Simulation summary

* ordered Ba₀.₂₅Sr₀.₇₅ClBr in #107: PBEsol mean electronic relative permittivity 3.241, long-wavelength refractive index (mean over directions) 1.800, birefringence (extraordinary less ordinary index) -0.011
* orthorhombic FeS₂, (001) in-plane biaxial strain of -0.75%: PET-OMat-S (machine-learned potential) volume 13 Å³/atom [experiment: unstrained FeS2 (Pnnm): volume 13.61 Å³/atom (diffraction)]
* Cd₂HgSe₂Te in #8: Stillinger-Weber (force field) bulk modulus 49 GPa
* InVO4 in Cmcm, -1.6% uniaxial strain along [100]: PET-OMat-S+D3(BJ) (machine-learned potential) volume 14 Å³/atom [experiment: unstrained InVO4 (Cmcm): volume 13.53 Å³/atom (diffraction)]